Computed values

Formula  Symmetry  System  Method  Remark  Result  measured
Na<sub>2</sub>CaBiH  P4/mmm  -  HSE06  -  calculated band-gap energy 0.89 eV  -
TaVF<sub>7</sub>  R3  -  r²SCAN+U  the magnetic order is undecided  maximum local moment m<sub>max</sub> 2.26 μB; magnetization 0.29 T; E(lowest non-FM order) − E(FM) 0.0 meV per magnetic atom  -
CsTiCl<sub>4</sub>  P4/mmm  -  r²SCAN+U+rVV10  the magnetic order is undecided  net spin moment 0.00 μB/atom  -
SrBi<sub>2</sub>O<sub>6</sub>  P-31m  -  r²SCANh  -  calculated band-gap energy 2.67 eV  optical gap 2.0 eV (diffuse reflectance)
SrPbP<sub>2</sub>Se<sub>6</sub>  Pc  -  r²SCAN+rVV10  -  V/N 26.4 A^3/atom  -
ReO<sub>3</sub>  P6/mmm  -  r2SCAN  -  heat of formation -1.69 eV atom⁻¹  ReO3 (Pm-3m): formation enthalpy -147 kcal/mol (298 K)
LiFePt<sub>2</sub>  Cmmm  -  r2SCAN  -  density 13.98 g/cm3; energy relative to the most stable decomposition products -25 meV per atom; E<sub>coh</sub> per atom 4.92 eV atom⁻¹; N(E<sub>F</sub>) 0.36 per eV per atom  -
Eu<sub>3</sub>SnI<sub>8</sub>  R-3m  -  r²SCAN+rVV10  -  heat of formation -1.51 eV atom⁻¹  -
NiWO4  I41md  -  r²SCAN+U  the magnetic order is undecided  maximum local moment m<sub>max</sub> 1.69 μB; magnetization 0.36 T; E(lowest non-FM order) − E(FM) 0.0 meV per magnetic atom  NiWO4 (P2/c): ordered moment 2.25 μB (for Ni, by neutron diffraction, on a single crystal)
VCr4GaSi2  I4/mcm  -  r2SCAN  -  density 5.95 g/cm3; energy relative to the most stable decomposition products 57 meV per atom; E<sub>coh</sub> per atom 4.06 eV atom⁻¹; N(E<sub>F</sub>) 0.59 per eV per atom  -
BeAl<sub>2</sub>O<sub>4</sub>  P6<sub>3</sub>mc  -  HSE06  -  V/N 8.1 A^3/atom  BeAl2O4 (Pnma): volume 8.16 Å³/atom (diffraction)
UN  R-3m  -  the free ion's multiplets  -  theoretical free-ion effective moment per f ion at 300 K 3.7 μB  -
FeF3  Im-3  -  PBE+U  -  calculated direct gap E<sub>g</sub>^dir 3.46 eV  -
MnCrSe2  P-3m1  -  PBE  -  V/N 18.4 A^3/atom  -
MgNi<sub>2</sub>Co<sub>2</sub>O<sub>5</sub>  R-3m  -  r²SCAN+U fit to orders, Monte Carlo  -  antiferromagnetic ordering temperature T_N by total-energy mapping 258 K  -
LuMgScSe<sub>4</sub>  Imma  -  r2SCAN  -  heat of formation -1.88 eV atom⁻¹  -
BaCrSi<sub>2</sub>O<sub>6</sub>  P4/mmm  -  r²SCAN+U  -  density 3.91 g/cm3; energy relative to the most stable decomposition products 17 meV per atom  -
ordered Cs<sub>0.5</sub>Na<sub>0.5</sub>H  Cmce  -  HSE06  -  calculated band-gap energy 3.74 eV  -
zinc-blende AlAs  F-43m  -  HSEsol  -  V/N 22.6 A^3/atom  volume 22.67 Å³/atom (diffraction)
Zr<sub>4</sub>Tc<sub>4</sub>Si<sub>7</sub>  I4/mmm  -  r2SCAN  -  net spin moment 0.00 μB/atom  -
LiTiF<sub>5</sub>  P4/n  -  r²SCAN+rVV10  -  density 2.96 g/cm3; E<sub>coh</sub> per atom 5.13 eV atom⁻¹  -
MgBeH<sub>4</sub>  I4<sub>1</sub>/amd  -  r2SCAN  -  density 1.26 g/cm3; energy relative to the most stable decomposition products 6 meV per atom; E<sub>coh</sub> per atom 2.65 eV atom⁻¹  -
NaCoSi2O6  Pbca  -  r2SCAN  -  calculated direct gap E<sub>g</sub>^dir 1.92 eV  -
Sr<sub>2</sub>FeAs<sub>2</sub>  Ibam  double counting: following, kelvin: 600  PBEsol+DMFT at 600 K  -  relative spectral weight of the magnetic ions at the poorer edge of that gap 0.0 %  -